PET-MAD-S 1.6 (machine-learned potential) run on Ga₃AlNSb₃ in Pm, #6 finished: formation energy = -0.10 eV/atom
PBEsol run on strontium tantalum niobium fluoride (Sr₂TaNbF₁₄) in Pm, #6 finished: formation energy = -3.50 eV/atom
r2SCAN run on LaSeF in R-3m, on the lattice of LaSF finished: mean electronic relative permittivity = 4.949, long-wavelength refractive index (mean over directions) = 2.225, birefringence (extraordinary less ordinary index) = 0.056
PBEsol run on yttrium scandium gallium nitride (YSc₂Ga₃N₆) in P3̄m1, #164 (remark: doubtful) finished: mean electronic relative permittivity = 10.96, long-wavelength refractive index (mean over directions) = 3.311
PBEsol run on LiCd2GaS4 in I-42m finished: lowest optical phonon at the zone centre (negative if imaginary) = 65.54 cm⁻¹, mean electronic relative permittivity = 5.566, long-wavelength refractive index (mean over directions) = 2.359, birefringence (extraordinary less ordinary index) = 0.040
LDA run on AgBrCl in P2₁/m, #11 finished: density of states within about 0.2 eV of the Fermi level = 0.702 states/eV per atom
PBEsol run on In4GaAlN6 in P3m1 finished: elastic Debye temperature = 439.4 K
r2SCAN run on Pd3In in Pm-3m (remark: without LO-TO splitting) finished: highest zone-center phonon = 196 cm-1
PBEsol run on magnesium zinc oxide (Mg₄Zn₃O₇) in I4/mmm, #139, (001) plane strained biaxially by -3% finished: lowest optical phonon at the zone centre (negative if imaginary) = 87.60 cm⁻¹, mean lattice thermal conductivity at 300 K = 13.05 W/(m K), lattice thermal conductivity across the c axis at 300 K = 16.46 W/(m K), mean lattice thermal conductivity at 300 K with a single isotope of each element = 13.65 W/(m K)
r²SCAN+SOC run on BaCaPtGa intermetallic in R3m, #160 finished: formation energy = -0.71 eV/atom
HSE06 run on W₃VSi₂C₆ in P3m1, #156, external pressure of 10 GPa finished: computed band gap = 0.00 eV
r2SCAN run on gold titanium fluoride (Au₂TiF₆) in P3̄1m, #162 finished: volume = 13.9 Å³/atom
PET-OMat-S (machine-learned potential) run on Ru₃CdSiGe in I4/mmm, #139 finished: shear modulus (Hill average) = 70.77 GPa, Young's modulus (Hill average) = 187.4 GPa, elastic constant C11 = 285.4 GPa, elastic constant C12 = 161.7 GPa, elastic constant C13 = 100.6 GPa, elastic constant C33 = 302.1 GPa
PBEsol run on HgZn₃S₂Se₂ in P3m1, #156 finished: electron effective mass = 0.08 m_e
PBEsol run on ZrFe4Au in F-43m finished: magnetic moment = 1.25 μB/atom
HSE06 run on La₂PdIrIn₄ intermetallic in Amm2, #38 (remark: without LO-TO splitting) finished: highest zone-center phonon = 154 cm-1
r2SCAN run on ThSi2-type YSi2 in I41/amd, +3% biaxial strain in the (110) plane finished: lattice constant a = 4.002 Å, lattice constant c = 14.99 Å, density = 4.018 g/cm³, mean distance to the nearest neighbour = 2.597 Å, shortest distance from Y to its first shell of neighbours = 3.022 Å, longest distance from Y to its first shell of neighbours = 3.219 Å [experiment: unstrained YSi2 (alpha-ThSi2 type, I41/amd): a = 4.04, c = 13.42 Å; unstrained YSi2 (tetragonal, I41/amd): density 4.39 g/cm³ (theoretical density)]
v2-sregTM run on TaVTi₄Ga₂ intermetallic in I4/mmm, #139, (001) plane strained biaxially by -1% finished: magnetic moment = 0.23 μB/atom
MS2 run on WC-type molybdenum monophosphide, (0001) plane strained biaxially by +1% finished: density of states within about 0.2 eV of the Fermi level = 0.412 states/eV per atom, mean Fermi velocity = 5.900 10⁵ m/s, energy relative to the unstrained cell = 3.395 meV/atom, mean in-plane stress, positive in tension = 3.699 GPa
HSE06 run on ZrPdSn in P63/mmc (remark: doubtful: it includes the strain energy of another functional's geometry) finished: formation energy = -0.82 eV/atom
PET-OMAD-S (machine-learned potential) run on gold lead antimonide (Au₂PbSb₂) in C2/m, #12 finished: volume = 24.6 Å³/atom
PBEsol run on lanthanum tin lead oxide (La₄SnPb₃O₄) in I4mm, #107 (remark: doubtful) finished: density of states within about 0.4 eV of the Fermi level = 0.300 states/eV per atom
PET-OMAD-S (machine-learned potential) run on PtGe₂ (platinum digermanide) in Pnnm, #58, (001) plane strained biaxially by -1% finished: volume = 17.4 Å³/atom [experiment: unstrained PtGe2 (Pnnm): volume 17.39 Å³/atom (diffraction)]
r2SCAN run on HgMgC₄N₄S₄ in I4̄, #82 finished: electron effective mass = 2.03 m_e
optPBE-vdW run on vanadium platinum boride (V₃PtB₄) in Pmmm, #47 finished: volume = 9.6 Å³/atom
HSE06 run on iron nickel arsenide (FeNiAs) in P6̄2m, #189 (remark: not the ground state) finished: formation energy = -0.28 eV/atom
rev-vdW-DF2 run on 2H-molybdenum(IV) telluride in P6₃/mmc, #194, +2% [112̄0] uniaxial strain, lateral dimensions fixed finished: computed band gap = 0.63 eV [experiment: unstrained MoTe2 (P63/mmc): band gap 1.0 eV (indirect, bulk)]
r2SCAN run on niobium cobalt nickel silicide (Nb₂CoNi₃Si₄) in C222, #21 finished: magnetic moment = 0.13 μB/atom
rVV10 run on InGeCrF₆ in P3, #143, uniaxial strain ε = +1.5% along [112̄0] finished: density = 3.984 g/cm³, mean distance to the nearest neighbour = 2.011 Å, mean transverse strain = -0.736 %
DD-RSH-CAM run on InGaS2Se in Cm, +2.25% biaxial strain in the (001) plane, other dimensions held finished: computed band gap = 1.83 eV
r2SCAN run on GaAl₆BN₈ in P4̄m2, #115 finished: electron effective mass = 0.42 m_e
SCAN+rVV10 run on K₂YO₆I in Fm3̄m, #225 finished: formation energy = -2.07 eV/atom